{"compound": "Pb2PtO4", "space_group": "Pbam", "method": "r²SCAN+rVV10", "net magnetic moment μ [μB/atom]": 0.00}
{"compound": "Ba10Cu5O17", "space_group": "Immm", "method": "r²SCAN", "ΔHf [eV/atom]": -2.10}
{"compound": "NdCu3Fe4O12", "space_group": "Im-3", "system": "couplings: orders-hse06, transition: Néel, kelvin: 300", "method": "HSE06 fit to orders, Monte Carlo", "Néel temperature from HSE06 energy mapping [K]": 459}
{"compound": "Ti6MnRu5", "space_group": "Immm", "method": "the RPA on formation and cohesion (on r²SCAN's orbitals)", "atomisation energy per atom within the random phase approximation (RPA) [eV/atom]": 5.93}
{"compound": "TiIrZn", "space_group": "P-3m1", "method": "r²SCAN+DMFT at 600 K with a fixed double counting, paramagnetic", "energy gap from paramagnetic DMFT [eV]": 0.0, "DMFT mass enhancement": 1.06, "DMFT Sommerfeld coefficient per mole of formula units [mJ/(mol K²)]": 1.5, "instantaneous local moment from dynamical mean-field theory [μ_B]": 1.573, "long-lived local magnetic moment (DMFT) [μ_B]": 0.06}
{"compound": "Cs2Hg3I8", "space_group": "Cm", "method": "r²SCAN", "net magnetic moment μ [μB/atom]": 0.00}
{"compound": "Li3V2Sb4", "space_group": "P63/mmc", "method": "GGA-PBEsol", "mass per unit volume [g/cm³]": 5.92, "formation energy with respect to competing phases [meV/atom]": 106, "electronic DOS g(EF) [per eV per atom]": 0.47}
{"compound": "ZrNi2Al5", "space_group": "I4/mmm", "method": "r²SCAN", "V/N [A^3/atom]": 14.5}
{"compound": "Co4Pt", "space_group": "I4/m", "method": "r²SCAN", "shear modulus G [GPa]": 85, "Young modulus [GPa]": 223}
{"compound": "HfNiAl", "space_group": "P-62m", "method": "r²SCAN", "ΔHf [eV/atom]": -0.67}
{"compound": "Nd3CoGe2", "space_group": "Pnma", "method": "r²SCAN", "shear modulus G [GPa]": 37, "Young modulus [GPa]": 94}
{"compound": "(10-1) lithium orthoantimonate surface", "space_group": "P2/c", "method": "r²SCAN", "surface formation energy [J m-2]": 0.91}
{"compound": "ordered Mg0.25Zn0.75O", "space_group": "I4/mmm", "method": "r²SCAN", "ΔHf [eV/atom]": -1.90}
{"compound": "lithium cadmium borate", "space_group": "P-1", "method": "r²SCAN", "V/N [A^3/atom]": 10.9, "experiment": "volume = 10.99 Å³/atom (diffraction)"}
{"compound": "(411) NbRh4Pt4 surface", "space_group": "I4/mmm", "method": "r²SCAN", "vacuum work function [eV]": 4.97}
{"compound": "(321) Sr2AuBi surface", "space_group": "Fm-3m", "method": "r²SCAN", "surface formation energy [J m-2]": 0.58}